Calculated properties

formula, symmetry, system, theory, remark, result, expt.
Pt₉Ag₅Au, Cm, -, PET-OMAD-S (machine-learned potential), -, formation energy 0.00 eV atom⁻¹, -
YZnSn2, -, "(100) film, about 9 Å thick", SG4, -, calculated energy gap 0.00 eV, -
Ag₂Sn₂SiGe₃Te₈, C2/m, -, PBEsol, -, mean atomic volume 25.9 Å^3/atom, -
Hf₃S₅Te, P31m, "neutral hafnium vacancy, supercell size: 54 atoms, reference: pure elements", r2SCAN, doubtful: it includes the strain energy of another functional's geometry, formation enthalpy 7.20 eV, -
Ba₄PtPdBr₂, P2/m, "neutral bromine interstitial, 32-atom host supercell", PBEsol, -, D(E) averaged from about 0.4 eV below to about 0.4 eV above EF 0.486 states/eV per atom, -
A15 V₃Co, -, "ruthenium atom occupying a vanadium lattice site, substitution level 1/24", LDA, -, D(E) averaged from about 0.4 eV below to about 0.4 eV above EF 1.131 states/eV per atom, -
NaLiBe₂As₂(112̄0) slab, P3̄m1, slab thickness = 7.6 Å, TPSS, doubtful: it includes the strain energy of another functional's geometry, surface energy per unit area 0.60 J/m², -
Ba₃ScPb₂O₉, P3̄m1, "cadmium atom occupying a lead lattice site, substitution level 1/4", HISS, -, D(E) averaged from about 0.4 eV below to about 0.4 eV above EF 0.195 states/eV per atom, -
ZrCo2P2, I4/mmm, -, PBEsol, -, mean atomic volume 12.4 Å^3/atom, -
La2TaN3O, Immm, "(100) surface, 4.0 Å film", PBEsol, -, IP 3.03 eV, -
Hf₂Ti₃Si₄, P2₁/c, -, PET-OMat-S (machine-learned potential), -, K0 147 GPa, -
Cu₄Al₄S₄Te₃Se, Pm, -, PET-MAD-S 1.6 (machine-learned potential), -, aggregate shear-wave velocity VS 2.483 km s⁻¹; ΘD (elastic) 295.2 K, -
Ta₆RhPt₅(0 0 1) slab, Immm, slab thickness = 17.8 Å, optB86b-vdW, -, D(E) averaged from about 0.2 eV below to about 0.2 eV above EF 0.754 states/eV per atom, -
ScIn, P4/mmm, "hafnium atom occupying a scandium lattice site, substitution level 1/16", MS-B86bl, -, D(E) averaged from about 0.4 eV below to about 0.4 eV above EF 0.836 states/eV per atom, -
NbW5Mo2, I4/mmm, "neutral Nb-on-Mo antisite, 32-atom cell", r2SCAN, -, D(E) averaged from about 0.4 eV below to about 0.4 eV above EF 0.410 states/eV per atom, -
Au2SnSb, R-3m, "(11-20) surface, 14.2 Å film", SOGGA, doubtful: it includes the strain energy of another functional's geometry, surface energy per unit area 0.81 J/m², -
Co₃Si, I4/mmm, -, r2SCAN, -, magnetization M 1.07 μB/atom, -
CoGaSn, F4̄3m, "silicon atom occupying a gallium lattice site, substitution level 1/8", r2SCAN, -, substitution energy 0.00 eV, -
VIrAl₂(1 1 0) slab, Fm3̄m, slab thickness = 4.3 Å, LDA, doubtful, surface energy per unit area 2.12 J/m², -
RhPd₃(1 0 0) slab, I4/mmm, slab thickness = 3.9 Å, r2SCAN, -, D(E) averaged from about 0.2 eV below to about 0.2 eV above EF 1.315 states/eV per atom; spin polarization ratio near the Fermi energy -43.95 %; maximum local spin moment 1.412 μB, -
Cd₃ZnTe₄, Pmc2₁, -, r²SCAN+rVV10, -, formation energy -0.51 eV atom⁻¹, -
chalcopyrite ZnSiP2, I-42d, -, mBJ, -, calculated maximum gap around the Fermi energy 2.052 eV; calculated highest occupied to lowest unoccupied eigenvalue gap 2.052 eV, band gap 2.07 eV (experimental pseudodirect gap quoted from Landolt-Börnstein)
KNa2Ag3P2, R-3m, "neutral Na-on-K antisite, 32-atom cell", r2SCAN, -, mean outward relaxation of the nearest neighbours around the defect -0.021 Å; displacement d_max of the most displaced host atom 0.044 Å, -
NbSnTeS2Se, Cm, -, rVV10, -, mean atomic volume 27.2 Å^3/atom, -
CoTiRhSe4, Cm, "(010) surface, 3.5 Å film", r2SCAN, -, IP 5.38 eV, -
Ti₃Nb₂C₂N₃(0 0 1) slab, I4/mmm, slab thickness = 10.8 Å, HSE06, -, calculated energy gap 0.00 eV, -
Pb4Sn2Te3Se3, C2/m, -, mBJ, doubtful, hole effective mass (harmonic mean over directions) 0.135 mₑ, -
Zr3TiO8, Fmm2, "Y substituting for Zr (4-fold site), 1 in 6", DD-PBE0, "doubtful: the moment doesn't fit the electron count, so bands are partly filled on this k-mesh", calculated maximum gap around the Fermi energy 4.190 eV; calculated highest occupied to lowest unoccupied eigenvalue gap 0.000 eV; total spin magnetic moment of the cell 0.750 μB; maximum local spin moment 0.124 μB, -
Zr2TaNb3N6, Pm, "P substituting for N (next to 3 Nb and 3 Zr), 1 in 12", MACE-MPA-0 (machine-learned potential), -, substitution energy 2.52 eV, -
MgYSc₂O, P4/mmm, "neutral oxygen vacancy, 30-atom host supercell", r2SCAN, -, D(E) averaged from about 0.4 eV below to about 0.4 eV above EF 0.796 states/eV per atom, -
Zr₂Sn(0 0 1) slab, Pnma, slab thickness = 18.2 Å, HSE06, -, calculated energy gap 0.00 eV, -
TaNbSi2P2, P4mm, "S substituting for P (next to 4 Nb, 4 P and 1 Ta), 1 in 16", PBEsol, -, D(E) averaged from about 0.4 eV below to about 0.4 eV above EF 0.234 states/eV per atom, -